Simulation summary

We ran HSEsol on cubic Ir₂CuAl (Fm3̄m, No. 225) and found that its c44 is 160.8 GPa, its Poisson's ratio (Voigt–Reuss–Hill average) is 0.295, its vL (polycrystal) is 5.332 km s⁻¹, its transverse wave speed cT in a polycrystalline solid is 2.873 km s⁻¹ and its θD from the mean sound velocity is 407.6 K.
When cubic BaSrSi (F4̄3m, No. 216) is calculated with LDA, the lowest Γ-point phonon frequency excluding acoustic modes (imaginary reported as negative) is 97.88 1/cm.
We ran vdW-DF-C09 on tetragonal Pd₇In (I4/mmm, No. 139) (uniaxial ε_[100] = +3%, ε⊥ = 0) and found that its theoretical energy gap is 0.00 eV.
When tetragonal InAlP₂ (P4̄m2, No. 115) (+2% equibiaxial strain in (001)) is calculated with r²SCAN, the a is 4.094 Å, the unit-cell edge length c is 5.566 Å, the mass per unit volume is 3.626 g/cm³, the nearest-neighbor distance averaged over all atoms is 2.441 Å, the shortest In–neighbor distance in the first coordination shell is 2.551 Å and the distance from In to its farthest first-shell neighbor is 2.551 Å.
When rhombohedral Cu₂Si (R3̄m, No. 166) is calculated with optB88-vdW, the average volume per atom is 13.4 Å3/atom.
When tetragonal Ti₃Zn₂Ga (P4/mmm, No. 123) (+0.75% equibiaxial strain in (001)) is calculated with HISS, the lowest Γ-point phonon frequency excluding acoustic modes (imaginary reported as negative) is 103.7 1/cm.
We ran GGA-PBEsol on hexagonal Y₂ZnAl₃ (P6₃/mmc, No. 194) and found that its DOS within ~0.4 eV of EF is 0.630 states/eV per atom, its Hill shear modulus is 54.93 GPa, its polycrystalline Young's modulus (Hill) is 134.1 GPa, its c11 is 166.8 GPa, its c12 is 43.22 GPa and its c13 is 45.12 GPa.
We ran GGA-PBEsol on monoclinic SrCa₅S₂Se₄ (C2/m, No. 12) and found that its direction-averaged hole mass mh (harmonic mean) is 0.435 m_0, its Hill shear modulus is 35.51 GPa, its polycrystalline Young's modulus (Hill) is 87.24 GPa, its Γ-point frequency of the computational cell's topmost phonon branch is 248.5 1/cm, its formation energy referenced to the Immm phases of Sr₃SSe₂ and Ca₃SSe₂ is 7.730 meV per atom and its Poisson's ratio (Voigt–Reuss–Hill average) is 0.228.
We ran rVV10 on monoclinic Hf₂S₃Se (Pm, No. 6) (-1.5% equibiaxial strain in (100)) (remark: without LO-TO splitting) and found that its highest-frequency Γ mode without LO–TO splitting is 318 1/cm.
We ran GGA-PBEsol on LiZrPdAl (F-43m) (remark: without LO-TO splitting) and found that its highest-frequency Γ mode without LO–TO splitting is 411 1/cm.
We ran PET-OMat-S (machine-learned potential) on cubic Pt₆Zn₂N (Fm3̄m, No. 225) (remark: without LO-TO splitting) and found that its highest-frequency Γ mode without LO–TO splitting is 473 1/cm.
When cubic MgZnIn₂F₆ (Fm3̄m, No. 225) is calculated with PET-MAD-S 1.6 (machine-learned potential), the incompressibility is 80 GPa.
We ran SCAN on cubic MgPd₂Sn (Fm3̄m, No. 225) and found that its theoretical energy gap is 0.00 eV.
We ran r²SCAN on rhombohedral In₃Ga₂N₄As (R3m, No. 160) (uniaxial strain ε = +1.5% along [0001]) and found that its a is 3.534 Å, its unit-cell edge length c is 44.74 Å, its mass per unit volume is 6.331 g/cm³, its nearest-neighbor distance averaged over all atoms is 2.093 Å, its shortest N–neighbor distance in the first coordination shell is 1.926 Å and its distance from N to its farthest first-shell neighbor is 2.196 Å.
When Al4NPAs2 (P-42m) is calculated with HSE12s, the lowest Γ-point phonon frequency excluding acoustic modes (imaginary reported as negative) is 119.0 1/cm.
We ran GGA-PBEsol on monoclinic Ca₄TeSI₂ (P2/m, No. 10) and found that its formation energy per atom is -1.57 eV per atom.
We ran HSE06 on orthorhombic Cs₄KClI₄ (Immm, No. 71) and found that its formation energy per atom is -1.80 eV per atom.
When wolframite-type GaNbO₄ is calculated with AM05, the average volume per atom is 10.8 Å3/atom. In the lab, GaNbO4 (C2) shows a volume of 12.59 Å³/atom (diffraction).
When GaAl2N3 (P63mc) is calculated with r²SCAN, the lowest Γ-point phonon frequency excluding acoustic modes (imaginary reported as negative) is 92.69 1/cm, the average κL at 300 K is 160.5 W/m-K, the lattice thermal conductivity κ⊥ (normal to c) at 300 K is 192.8 W/m-K, the lattice thermal conductivity κL along c at 300 K is 96.08 W/m-K and the average lattice thermal conductivity of the isotopically pure crystal at 300 K is 168.3 W/m-K.
We ran r²SCAN+D3(BJ) on monoclinic PtPdSe₄ (C2/m, No. 12) (+1.5% equibiaxial strain in (100)) and found that its distance from Pt to its farthest first-shell neighbor is 2.525 Å and its out-of-plane strain normal to (100) is -2.284 %.
We ran HSE06 on orthorhombic SnSi₅C₆ (Pmm2, No. 25) and found that its theoretical direct band gap is 1.815 eV.
When SnGe (P-6m2) (+1.5% uniaxial strain along [0001]) is calculated with GFN1-xTB (tight binding), the E(ε) − E(0) is 1.873 meV per atom and the σ_uniaxial (tensile > 0) is 1.328 GPa.
When rock-salt MgSe (Fm3̄m, No. 225) is calculated with PBEsol+D3, the average volume per atom is 20.2 Å3/atom.
When Cd2SnGeBr8 (P-1) is calculated with LDA, the average volume per atom is 28.4 Å3/atom.